Formula, Symmetry, Case, measured, Functional, Theoretical band gap [eV]
cubic TaRuRhGa, "F4̄3m, cubic", using the ZrRuRhGa cell parameters, -, HISS, 0.00
WV3S8, P-6m2, -, -, DFT (LDA), 0.00
orthorhombic CsRbTe₂, "Pmc2₁, orthorhombic", +2% (001) biaxial strain, -, DFT-HSE06, 1.85
monoclinic TeS₂, "C2, monoclinic", "[001], [010] shear strain component = +2.25%", -, HSE06+D3, 2.14
orthorhombic BeCdSeTe, "Pmm2, orthorhombic", "+1.5% uniaxial deformation along [001], cell otherwise fixed", -, DFT (LDA), 0.76
trigonal YScGaN₃, "P3m1, trigonal", uniaxially strained by +0.5% along [11̄00], -, TASK, 1.67
rhombohedral Al₅N₂P₂As, "R3m, rhombohedral", "-3% uniaxial deformation along [11̄00], cell otherwise fixed", -, DFT-HSE06, 0.00
rock-salt TiC, -, uniaxially strained by +0.5% along [110], -, DFT-PBEsol, 0.00
body-centered tetragonal In, -, uniaxially strained by +1% along [001], "unstrained In (I4/mmm): band gap = 0 eV (a metal, no gap)", DFT-PBEsol, 0.00
tetragonal KAlGeO₄, "I4̄, tetragonal", using the KAlSiO₄ cell parameters, -, SOGGA11, 4.77
InAlP2, I-42d, -1.5% biaxial strain in the (001) plane, "In0.5Al0.5P (zincblende random alloy, F-43m): smallest direct gap = 2.6 eV (film, low-temperature optical absorption)", DFT-HSE06, 2.39
tetragonal PdCuAsS, "P4/nmm, tetragonal", -, -, DFT-HSE06, 0.00